Formula, Space group, System, Theory, Remark, Result, measured
NbZr3Ga2 intermetallic, "Fmm2, #42", -, r2SCAN, "doubtful: the average over energy may be far from the value at the Fermi level itself, and can even change the other way", N(E) within ~0.2 eV of EF 0.706 states/eV per atom, -
zirconium vanadium tungsten nitride (Zr4VWN6), "C2/m, #12", -, PBEsol, not the ground state, atomic volume 11.0 Å3/atom, -
yttrium manganese gallium carbide (YMn2Ga2C), "P4/mmm, #123", -, LDA, doubtful: it includes the strain energy of another functional's geometry, formation energy -0.35 eV/atom, -
hafnium gallium boride (Hf2GaB6), "P6/mmm, #191", -, HSE06, -, atomic volume 9.7 Å3/atom, -
Ag2SiS3, "Cc, #9", -1% strain applied along the [010] axis, HISS, -, calculated E_gap 3.11 eV, -
beryllium zinc telluride (BeZnTe2), "P3m1, #156", -, PBEsol, -, elastic tensor component C13 26.89 GPa; elastic tensor component C33 121.0 GPa; elastic tensor component C44 24.91 GPa; Poisson's ratio (Hill) 0.267; longitudinal wave velocity of the polycrystalline aggregate 4.151 km/s; transverse wave speed cT in a polycrystalline solid 2.339 km/s, -
Mg2ZrS3O, "Cm, #8", -, PBEsol, -, minimum optical phonon frequency ω_min at the Γ point (imaginary modes negative) 89.89 1/cm; ε∞ (isotropic average) 5.299; orientationally averaged refractive index in the long-wavelength limit 2.302, -
hexagonal molybdenum phosphide, -, "(11-20) biaxial strain, ε = +2%", r2SCAN, -, calculated E_gap 0.00 eV, "unstrained MoP (P-6m2): band gap = 0 eV (a metal, no gap)"
α-cobalt, "P6_3/mmc, #194", -, HSE06, doubtful: it relaxed to a cell whose proportions differ from the given one's by over 8%; without LO-TO splitting, highest optical phonon frequency at Γ 259 1/cm, -
Hg5S2Se2Te, "I-4m2, #119", -, Stillinger-Weber (force field), -, atomic volume 27.9 Å3/atom, -
SrPtO3, Cmcm, -, r2SCAN, -, minimum optical phonon frequency ω_min at the Γ point (imaginary modes negative) 106.9 1/cm; ε∞ (isotropic average) 6.584; orientationally averaged refractive index in the long-wavelength limit 2.566, -
TaNi2Ga, P4/mmm, -, PBEsol, -, room-temperature resistivity 12.8 μΩ cm, -
ordered Ga0.25Al0.75As, "Pmm2, #25", -, MN15, -, atomic volume 22.5 Å3/atom, -
Ag5Sn, C2, -, HSE06, -, N(E) within ~0.2 eV of EF 0.236 states/eV per atom, -
Zr2CoNi intermetallic, "P2_1/m, #11", "(001) biaxial strain, ε = +0.5%", r2SCAN+rVV10, -, N(E) within ~0.2 eV of EF 0.805 states/eV per atom; strain energy Es 0.392 meV atom⁻¹; ⟨σ∥⟩ (tension positive) 0.743 GPa, -
Hf3Se4Te2, "C2/m, #12", "-4.5% biaxial strain in (100), no Poisson relaxation", optB88-vdW, -, N(E) within ~0.2 eV of EF 0.184 states/eV per atom; strain energy Es 38.33 meV atom⁻¹; ⟨σ∥⟩ (tension positive) -5.349 GPa, -